First-principles data

Stillinger-Weber (force field) predicts that Hg2STe (Cm) has a mean atomic volume of 29.0 Å^3/atom.

DFT (r2SCAN) predicts that CsNiHfF7 (Cmcm) has a maximum site-projected spin moment of 1.790 μB.

DFT (PBEsol) predicts that Ga1 S2 Sb1 Te1 (#44) (P = 3 GPa) has a mean atomic volume of 25.7 Å^3/atom.

DFT (PBE) predicts that Ge1 N2 O1 Si1 (#8) has a unit cell dimension a of 5.676 Å, a lattice parameter b of 9.167 Å, a unit-cell edge length c of 5.036 Å, a density of 3.669 g cm⁻³, a nearest-neighbor distance averaged over all atoms of 1.722 Å and a β angle of the conventional unit cell of 90.52 °.

In the lab, Ba2BiTaO6 (R-3) shows a band gap of 3.2 eV (film, 40 nm, optical absorption). optB88-vdW predicts that Ba2BiTaO6 (R-3) (+1% uniaxial strain along [0001]) has a computed minimum direct energy gap of 2.701 eV.

PBE+D3(BJ) gives Ga1 In3 Se3 Te1 (#156) (remark: doubtful: the gap is so narrow that the bands may be crossed or inverted) a computed minimum direct energy gap of 0.119 eV.

DFT (PBE) predicts that Al2 C1 Ge1 Mg1 (#156) (P = 4.5 GPa) has a D(E) averaged from about 0.2 eV below to about 0.2 eV above EF of 0.188 states/eV per atom.

RPBE predicts that As2 In1 P1 Zn3 (#187) has a D(E) averaged from about 0.2 eV below to about 0.2 eV above EF of 0.438 states/eV per atom.

rev-vdW-DF2 gives Al1 Ge1 N1 Ti1 (#187) (P = 1.5 GPa) (remark: doubtful) a D(E) averaged from about 0.2 eV below to about 0.2 eV above EF of 0.325 states/eV per atom.

DFT (r2SCAN) gives N1 Zr1 (#194) ((0001) in-plane biaxial strain of -1.6%) (remark: doubtful) an average band velocity magnitude at EF of 4.788 10⁵ m/s.

DFT (PBEsol) gives Pb2HfTiO6 (P4mm) (+0.8% biaxial strain in the (110) plane) a strain along the (110) plane normal of -0.537 %.

AM05 gives MgZnHgTe3 (Imm2) (+2% biaxial strain in the (001) plane) a mean atomic volume of 32.7 Å^3/atom.

DFT (r2SCAN) gives Ag1 Ba2 Ni3 O6 (#69) a net spin moment of 0.08 μ_B/atom.

MACE-MPA-0 (machine-learned potential) gives Ge1 Hf1 Si1 Te6 (#3) (remark: without LO-TO splitting) an ω_max(Γ) of 376 cm-1.

Measurements on unstrained PbF2 (CaF2 type, Fm-3m) find a band gap of 5.0 eV (approximate). DFT (r2SCAN) predicts that alpha-PbF2 (Pnma) (+1% biaxial strain in the (010) plane) has a computed minimum direct energy gap of 5.014 eV.

DFT (PBEsol) predicts that Cd1 Mg3 O6 Zn2 (#8) (uniaxially strained by +3% along [010]) has a computed minimum direct energy gap of 1.332 eV.

MACE-MPA-0 (machine-learned potential) predicts that C1 Si3 (#160) ((0001) in-plane biaxial strain of -1.2%) has a mean atomic volume of 14.4 Å^3/atom.

DFT (PBEsol) gives Al1 Ga2 N5 Sc2 (#107) (remark: doubtful: the gap is so narrow that the bands may be inverted) an electron effective mass of 0.22 m_0.

PET-OMat-S (machine-learned potential) predicts that Cd1 Hg1 Sn1 Te4 (#82) (remark: without LO-TO splitting) has an ω_max(Γ) of 179 cm-1.

GW (G0W0 from PBE) predicts that Br1 Cl1 Li1 Na1 (#160) (uniaxially strained by -2.25% along [0001]) has a computed minimum direct energy gap of 7.125 eV.

DFT (r2SCAN) gives Hf1 Pd1 (#63) a lowest ω_opt(Γ) (< 0 if imaginary) of 87.99 cm-1.

DFT (r2SCAN) predicts that Ba1 Ca2 O9 Ti3 (#65) has a unit cell dimension a of 5.537 Å, a lattice parameter b of 16.54 Å, a unit-cell edge length c of 3.904 Å, a density of 4.693 g cm⁻³, a nearest-neighbor distance averaged over all atoms of 2.093 Å and a minimum first-shell distance around O of 1.924 Å.

DFT (PBE) predicts that Ba2 Nb1 O6 Ti1 (#123) ((001) in-plane biaxial strain of +1%) has a mean atomic volume of 13.7 Å^3/atom.

DFT (PBE) predicts that TiSiC2 (P63mc) (+1.6% biaxial strain in the (11-20) plane) (remark: doubtful) has a mean electronic dielectric constant ε∞ of 12.90 and an orientationally averaged refractive index in the long-wavelength limit of 3.592.

EAM (force field) gives Ag2CuAl9 (P4/mmm) (+1.6% biaxial strain in the (001) plane) a mean atomic volume of 16.5 Å^3/atom.

DFT (PBE) gives InGaAlSb3 (Cm) (remark: doubtful: it includes the strain energy of another functional's geometry) a ΔHf of -0.15 eV per atom.

PBE+U predicts that Ag2 Co3 O8 Ta1 (#12) has a net spin moment of 0.00 μ_B/atom.

PBEsol+D3(BJ) gives Al1 Ba1 Ge1 (#187) a D(E) averaged from about 0.2 eV below to about 0.2 eV above EF of 0.564 states/eV per atom, an average band velocity magnitude at EF of 4.327 10⁵ m/s, a GH of 39.76 GPa, a Young's modulus E in the Hill approximation of 95.09 GPa, a C11 of 119.4 GPa and a C12 of 34.76 GPa.

MACE-MPA-0 (machine-learned potential) predicts that B2 RhAl has a GH of 103.8 GPa, a Young's modulus E in the Hill approximation of 266.2 GPa, a C11 of 318.8 GPa, a C12 of 146.2 GPa, a C44 of 117.4 GPa and a Hill-averaged Poisson ratio of 0.282.

When C (Fd-3m) is measured, the volume is 5.67 Å³/atom (323 K, diffraction). PW91 predicts that C (R-3) has a mean atomic volume of 5.7 Å^3/atom.

Experiment gives MnSb (NiAs type, P63/mmc) a = 4.14, c = 5.789 Å (298 K). Experiment gives MnSb (P63/mmc) a density of 6.9 g/cm³. DFT (PBE) gives NiAs-type MnSb (#194) (NM calculation) a unit cell dimension a of 4.110 Å, a unit-cell edge length c of 4.815 Å, a density of 8.331 g cm⁻³ and a nearest-neighbor distance averaged over all atoms of 2.534 Å.

PBE+D3(BJ) predicts that Mo1 S1 Se1 (#187) has a unit cell dimension a of 3.211 Å, a unit-cell edge length c of 24.82 Å, a density of 6.207 g cm⁻³ and a nearest-neighbor distance averaged over all atoms of 2.454 Å.